Cu2MoO4 [#227] / LDA+U (remark: doubtful) / me* 2.86 m_0
Al7N2P5 [#119] / LAK / me* 0.33 m_0
AsS2 [#12], -1% uniaxial strain along [010] / HSE06+D3 / me* 0.57 m_0
Ag2ZrSSe2 [#36] / DFT (r2SCAN) / me* 0.83 m_0
Al5PAs3Sb [C2], C2 order with 50% unlike pairs / mBJ / me* 0.42 m_0
monoclinic Y2O3 [#12] / DFT (r2SCAN) / me* 1.13 m_0
BaPb2Hf3O9 [Cmmm] / DFT (r2SCAN) / me* 0.58 m_0
AgCuS [#62] / mBEEF (remark: doubtful) / me* 0.96 m_0
CsNa2VO4 [#121] / DFT (PBEsol) / me* 1.74 m_0
Sn2H2Cl4 [#14], at 2 GPa / r²SCAN+rVV10 / me* 1.24 m_0
C16H12S2 [#4] / SCC-DFTB+LJ (tight binding) (remark: doubtful) / me* 8.26 m_0
3R-CuInO2, +3.38% shear strain between [0001] and [11-20] / DFT (PBEsol) / me* 0.50 m_0
CaNbNO2 [I4/mcm] / GAM (remark: doubtful) / me* 0.33 m_0
LiLuO2 [#141], -0.75% biaxial strain in the (110) plane / AM05 / me* 0.42 m_0
GeSi5 [#13], +3% biaxial strain in the (001) plane / BEEF-vdW (remark: doubtful: the gap is so narrow that the bands may be inverted) / me* 0.31 m_0
Ba2BiTaO6 [C2/m], -3% uniaxial strain along [010] / DFT (r2SCAN) / me* 0.50 m_0
Hf2SnGeO8 [#65] / DFT-LDA / me* 0.34 m_0
Ag3VS3Te [#160] / DFT (PBEsol) (remark: doubtful) / me* 3.90 m_0
Cd2ZnS2Se [#156], at 6 GPa / WC / me* 0.10 m_0
K3GaH2F4 [#12] / r²SCAN+rVV10 / me* 1.16 m_0
BaSrTl4Se4 [#10] / r²SCAN+rVV10 / me* 0.45 m_0
C34H24Te2 [#15] / r²SCAN+D4 / me* 1.37 m_0
RbF [R3m] / HISS / me* 0.50 m_0
Sr3AsClBr2 [#123], +1% biaxial strain in the (001) plane / DFT (PBEsol) / me* 0.38 m_0
Cs3Cl2Br [#187], +0.8% uniaxial strain along [0001] / DFT (PBEsol) / me* 0.40 m_0
scheelite-type SrWO4, +3% uniaxial strain along [110] / DFT (r2SCAN) (remark: doubtful) / me* 2.97 m_0
ZnSe [#160] / optB88-vdW / me* 0.10 m_0 [experiment: ZnSe (F-43m): electron mass 0.13 m_e]
RbClF [I4/mmm] / DFT-LDA / me* 1.31 m_0
LiHTe [#26], +1.5% biaxial strain in the (100) plane / LAK (remark: doubtful) / me* 0.48 m_0
GeFBr [#11] / TASK / me* 0.35 m_0
C5H3At2N [#42] / BEEF-vdW / me* 1.24 m_0
Mg2Ta2O7 [#12] / DFT (PBEsol) / me* 1.72 m_0